DFT results

* NiGeTe (Pbca, orthorhombic): r2SCAN shear modulus 57 GPa, Young's modulus 142 GPa
* Ni$_2$MnS$_3$ (Imm2, orthorhombic): r2SCAN magnetic moment 0.2 μB per atom
* La$_2$W$_2$O$_9$ (P-1, triclinic), (001) surface: r2SCAN surface energy 0.6 J/m²
* LuBi$_3$O$_6$ (P1, triclinic): r2SCAN formation energy -1.9 eV per atom
* SrLa$_2$O$_4$ (Fd-3m, cubic): HSE06 calculated band gap 5.2 eV
* Mn$_4$GeSi$_3$ (R3, rhombohedral): r2SCAN lowest optical vibration at Γ 159 cm⁻¹, highest vibration at Γ, without the longitudinal shift 429 cm⁻¹
* Sb$_2$O$_2$(SO$_4$) (C2/c, monoclinic): r2SCAN calculated band gap 3.6 eV
* half-Heusler MnIrSn: r2SCAN volume 19 Å³ per atom; vs experiment: volume 19.69 Å³/atom (diffraction)
* YGe$_3$ (Cmcm, orthorhombic), (150) surface: LDA surface energy 1.1 J/m²
* WMoSe2S2 (P-6m2): HSE06 calculated least direct gap 1.46 eV; vs experiment: WMoSe2S2 (alloy, P63/mmc): optical gap 1.74 eV (nanostructure, UV-Vis absorbance)
* Hf$_2$Zr$_2$Os$_2$PdPtSb$_4$ (Pmm2, orthorhombic), gap: G0W0, wavelength: 365, period: 100, width: 30, height: 150: r2SCAN with the gap of G0W0@r2SCAN, with independent particles film's refractive index n at 365 nm 4.02, film's extinction coefficient k at 365 nm 2.80
* In2Al2Bi3As (Cmm2): r2SCAN magnetic moment 0.0 μB per atom
* GaSBr (P3m1): HSE06+D3 calculated least direct gap 2.62 eV, calculated band gap with spin-orbit coupling 2.43 eV, density 4.12 g/cm³, energy above competing phases 17 meV/atom
* BS (boron monosulfide) (P6$_3$/mmc, hexagonal), carriers: holes, per-atom: 0.1: r2SCAN superconducting temperature with 0.1 holes per atom in r2SCAN 2.3 K, superconducting temperature by anisotropic theory with 0.1 holes per atom in r2SCAN 2.7 K, electron-phonon coupling λ with 0.1 holes per atom in r2SCAN 0.42, logarithmic mean energy of the phonons that couple with 0.1 holes per atom in r2SCAN 41.4 meV
* BaS8 (C2): r2SCAN density 2.24 g/cm³, cohesive energy 3.33 eV/atom
* PbSn$_3$Se$_4$ (P2$_1$/m, monoclinic), temperature: 900, bands: hse06: Boltzmann transport with scattering in proportion to the density of states (r2SCAN's bands fitted to HSE06's, with spin-orbit coupling) Seebeck coefficient without doping at 900 K, with scattering in proportion to the density of states -295 μV/K